r²SCAN+D3(BJ) gives monoclinic In2SeS (space group #6) a lattice constant a of 6.826 Å, a length of lattice vector b of 3.949 Å, a cell length c of 8.634 Å, a D_calc of 5.052 g/cm^3, an average nearest-neighbor distance of 2.554 Å and a conventional unit cell angle β of 105.8 °.
PBEsol gives a Hf_{Nb} center in cubic TiNbCo4 (space group #216) (substituted fraction x = 1/4) a lattice constant a of 6.607 Å, a doped-site bond distance d_avg, averaged over the 16 nearest neighbours of 2.796 Å and a relative change in volume per atom of 0.800 %.
HSE06 predicts that a film, in (100) orientation, of GeTe (thickness ~12 Å, Pb replacing the outermost Ge atoms) (remark: doubtful: the step to a band edge, which was taken from another method's bands, may not hold here) has a calculated bandgap of 0.00 eV.
LDA predicts that cubic Li2RhGa (space group #216) has an average DOS within approximately ±0.2 eV of the Fermi level of 0.331 states/eV per atom and a mean Fermi velocity ⟨vF⟩ of 7.733 10⁵ m/s.
PBE gives the (11-20) surface of trigonal YCuOTe (space group #156) (8.0 Å thick layer) an ionization energy of 4.22 eV.
HSE06@PBE gives an isolated sheet of rhombohedral Bi2SeTe2 (space group #160) (2-layer) (remark: doubtful) an ionization energy of 5.85 eV.
PBEsol gives Au substituting for Ge in GeSb2Te4 (space group R-3m) (1 in 4) an average DOS within approximately ±0.4 eV of the Fermi level of 0.475 states/eV per atom.
r²SCAN+rVV10 predicts that monoclinic WMoS2Te2 (space group #8) has a CBM effective mass of 0.54 m_0.
r²SCAN+rVV10 gives an Ir_{Ru} center (next to 8 Ru and 4 Ta) in tetragonal TaNbRu6 (space group #123) (substituted fraction x = 1/24) (remark: doubtful: it includes the strain energy of another functional's geometry) a ΔE_sub of -0.87 eV.
PET-OMat-S (machine-learned potential) gives the (110) surface of zinc-blende SiGe (H-passivated thin film, t = 6.0 Å) a surface energy γ relative to the bulk crystal and gas-phase H2 of 0.150 J/m2.
r2SCAN gives the (010) surface of HfTiVN3 (space group Imm2) (6.5 Å film) (remark: doubtful: it includes the strain energy of another functional's geometry) a surface energy per unit area of 1.74 J/m2.
PBE predicts that tetragonal RhCo2NiAl4 (space group #123) has a cell volume per atom of 12.3 Å³ per atom.
As measured, TiO2 (phase not stated) has an electron affinity of 4.1 eV (from conduction band minimum versus vacuum). LDA predicts that the (100) surface of TiO2(B) (5.8 Å thick layer) has an electron affinity of 4.91 eV.
vdW-DF-cx gives the (11-20) surface of Ga2NP (space group R3m) (5.3 Å film) an electron affinity of 4.39 eV.
PBEsol predicts that the (010) surface of monoclinic Hg3ZnSe2Te2 (space group #8) (4.4 Å thick layer) has an ionization energy of 5.25 eV.
PBEsol predicts that cubic AlIn3P4 (space group #215) has a bulk modulus B0 of 73 GPa.
r²SCAN+rVV10 gives a (010) film of BaSnS2 (about 12 Å thick, with Pb for the outermost Ba) an electron affinity of 3.05 eV.
LDA predicts that a neutral O vacancy (next to 1 Ge) in Zr2GeSiO8 (space group I-4) (24-atom cell, from the pure elements) (remark: doubtful: it includes the strain energy of another functional's geometry) has a ΔEf of 4.45 eV.
PBE predicts that a Mn_{Ti} center in rhombohedral Hf2Ti2C3N (space group #166) (substituted fraction x = 1/8) has an average DOS within approximately ±0.4 eV of the Fermi level of 0.180 states/eV per atom, a near-EF spin polarization of -11.03 %, a M_tot per cell of 2.024 μ_B and a maximum spin magnetic moment on a single atom of 2.174 μ_B.
PBEsol gives monoclinic CoNi3HfZrSi4 (space group #3) a D_calc of 7.727 g/cm^3, an average nearest-neighbor distance of 2.360 Å, a lattice constant a of 5.245 Å, a length of lattice vector b of 5.243 Å, a cell length c of 5.489 Å and a conventional unit cell angle β of 118.5 °.
PBE gives a neutral Cr-on-Nb antisite in NbCrN (space group P4/nmm) (24-atom cell, from the pure elements) a ΔEf of 1.73 eV.
PBE gives monoclinic Na2CoAlO4 (space group #12) a cell volume per atom of 9.7 Å³ per atom.
PBE predicts that the (001) surface of bcc Fe (space group #229) (4.2 Å thick layer) has a net spin moment of 2.80 Bohr magnetons per atom.
PBE gives the (100) surface of orthorhombic Si3C2Ge (space group #44) (4.9 Å thick layer) an average nearest-neighbor distance of 1.956 Å, a slab thickness between the outermost nuclei of 4.546 Å and a minimum interatomic distance of 1.815 Å.
LDA gives the (11-20) surface of InAlAsSb (space group R3m) (6.4 Å film) (remark: doubtful: the gap is so narrow that the bands may be crossed or inverted) a calculated bandgap of 0.11 eV.
PBE gives awaruite (Ni3Fe) a bulk modulus B0 of 197 GPa.
Measurements on Ti (P63/mmc) find a volume of 17.66 Å³/atom (diffraction). PBE gives cubic Ti (space group #225) a cell volume per atom of 17.4 Å³ per atom.
In experiments on bulk Sb2Se3 (orthorhombic, Pnma), the band gap is 1.2 eV. PBE+D4 predicts that a sheet of Sb2Se3 (space group Pnma) (2 layers) has a calculated bandgap of 0.73 eV.
In the lab, Zr3Si (P42/n) shows a formation enthalpy of -52 kcal/mol (single crystal, 298.15 K). LDA gives tetragonal Zr3Si (space group #86) (remark: doubtful: it includes the strain energy of another functional's geometry) an E_form of -0.59 eV/atom.
PBE+D3(BJ) predicts that the (10-10) surface of wurtzite AlAs (space group #186) (3.5 Å thick layer) (remark: doubtful: it includes the strain energy of another functional's geometry) has a surface energy per unit area of 0.74 J/m2.
r2SCAN predicts that cubic BaSrZrTiO6 (space group #216) has a CBM effective mass of 0.65 m_0.
LDA gives VSnS2Se2 (space group Pm) (remark: doubtful: it includes the strain energy of another functional's geometry) an E_form of -0.61 eV/atom.